{"formula": "zincblende gallium monophosphide", "case": "(110) surface, 5.8 Å thin film", "xc": "HSE06@PBE", "E_vac − E_VBM [eV]": 5.8, "experimental value": "ionisation energy = 5.95 eV ((110) face)"}